Simulation summary

| Crystal | Space group | Case | Functional | Remark | Computed band gap [eV] | observed |
|---|---|---|---|---|---|---|
| In7P6As | Imm2, no. 44 | -1% uniaxial strain parallel to [001] | DFT-LDA | doubtful: the gap is so narrow that the bands may be crossed or inverted | 0.03 | - |
| galena (lead(II) sulfide) | Fm-3m, no. 225 | - | HSE06 hybrid DFT | - | 0.75 | band gap = 0.41 eV (bulk) |
| WRu3 | Pm-3m | - | BLYP | - | 0.00 | - |
| CuCo | P-3m1, no. 164 | with the lattice vectors of RhCo | DFT (PBE) | - | 0.00 | - |
| Sr2TiN2Br2 | I4/mmm, no. 139 | P = 10 GPa | HSE06 hybrid DFT | - | 1.01 | - |
| TiSiC2 | P3m1, no. 156 | - | HSE06 hybrid DFT | - | 1.87 | - |
| HgBr | I4/mmm | - | DFT-LDA | - | 1.44 | - |
| cubic GeTiO3 | - | - | B3LYP | - | 3.61 | - |
| Ga2AlSb3 | Pm, no. 6 | +2% [001] uniaxial strain, lateral dimensions fixed | HSE06@PBE | - | 0.76 | - |
| Pb2SnTiO6 | Fm-3m, no. 225 | (001) in-plane biaxial strain of -2.25%, no out-of-plane cell relaxation | r2SCAN0 | - | 5.32 | - |
| TiSi5N8 | I-4 | at 9 GPa | RPBE | - | 2.96 | - |
| Ni | Fm-3m | +0.75% biaxial strain in the (111) plane | DFT (PBEsol) | - | 0.00 | unstrained Ni (Fm-3m): band gap = 0 eV (a metal, no gap) |
| ordered Ge0.4Si0.6O2 | C2, no. 5 | - | HSE06@PBE | - | 6.60 | - |
| ZrTiCo2As2 | P-4m2, no. 115 | - | PBE0 | - | 2.47 | - |
| Cr2WMoN4 | P3m1 | +2.4% biaxial strain in the (0001) plane | DFT-LDA | - | 0.00 | - |
| Al5BN3P3 | Cm, no. 8 | P = 3 GPa | LAK | - | 0.68 | - |
| bismuth(III) telluride (Bi2Te3) | Pnma, no. 62 | - | LDA (VWN) | - | 0.25 | Bi2Te3 (R-3m): band gap = 0.21 eV |
| PbZrO3 | Pm-3m | on the lattice of PbTiO3 | HSEsol | - | 3.35 | - |
| 3C-aluminum nitride | - | - | DFT (PBE) | - | 3.31 | band gap = 5.34 eV (zinc blende, indirect) |
| ordered Ge0.5Sn0.5Se | Pma2, no. 28 | - | DFT (PBE) | - | 0.43 | - |
| Cd2ZnSe3 | I-4m2, no. 119 | - | PBE0@PBE | - | 2.16 | Cd2ZnSe3 (alloy, P63mc): band gap = 1.99 eV (295 K, photoluminescence) |
| Pb2HfSnO6 | I4mm | - | DFT-LDA | - | 2.33 | - |
| SrCaTi2O6 | Imm2, no. 44 | - | r2SCAN meta-GGA | - | 2.56 | - |
| α-quartz GeO2 | P3221 | -0.75% uniaxial strain along [1-100] | WC | - | 2.94 | unstrained GeO2 (hexagonal, quartz type, P3121): band gap = 6.6 eV |